Computed values

Within PET-OMat-S (machine-learned potential), V3NbC2N2 (Pmm2) is found to have a bulk modulus of 313 GPa.

Au2MgGeO4 (I-4) (in the MgAg2GeO4 lattice) was studied in DFT (PBEsol) (remark: without LO-TO splitting), where its highest zone-center phonon equals 738 cm-1.

Within DFT (PBEsol), Ta5NbC4 (P4/m) (at 3 GPa) is found to have a lowest optical phonon at the zone centre (negative if imaginary) of 93.15 cm⁻¹.

W2CrSi2C5 (P3m1) (on the lattice of W2HfSi2C5) was studied in BLYP, where its magnetic moment equals 0.00 μB/atom.

Pt2Al3 (P-3m1) was studied in r2SCAN meta-GGA, where its volume equals 15.9 Å³/atom.

Within MS2, PtRuZrSc (F-43m) ((001) biaxial strain, ε = -1%) is found to have a density of states within about 0.2 eV of the Fermi level of 0.697 states/eV per atom, a mean Fermi velocity of 4.361 10⁵ m/s, an energy relative to the unstrained cell of -1.599 meV/atom and a mean in-plane stress, positive in tension of 0.985 GPa.

Within PET-OMAD-S (machine-learned potential), In4P2AsSb (I-42m) is found to have a formation energy of -0.14 eV/atom.

Within LDA+SOC, RhPt3 (Pm-3m) is found to have a density of states within about 0.2 eV of the Fermi level of 1.638 states/eV per atom.

Zr3Nb3Ir2 (Pmm2) was studied in optB88-vdW (remark: doubtful: it includes the strain energy of another functional's geometry), where its formation energy equals -0.45 eV/atom.

Within rev-vdW-DF2, elpasolite BiAgCs2Cl6 ((001) biaxial strain, ε = -0.8%) is found to have an energy relative to the unstrained cell of 0.697 meV/atom and a mean in-plane stress, positive in tension of -0.451 GPa.

Experimentally, unstrained Fe3Ge (Fm-3m) has a saturation moment per atom of 1.323 μB (saturation magnetisation). Fe3Ge (Fm-3m) (-1.2% uniaxial deformation along [111]) was studied in HSE06 hybrid DFT, where its magnetic moment equals 2.11 μB/atom.

Within r2SCAN meta-GGA, Mo4TiNb (Cmmm) is found to have a volume of 16.0 Å³/atom.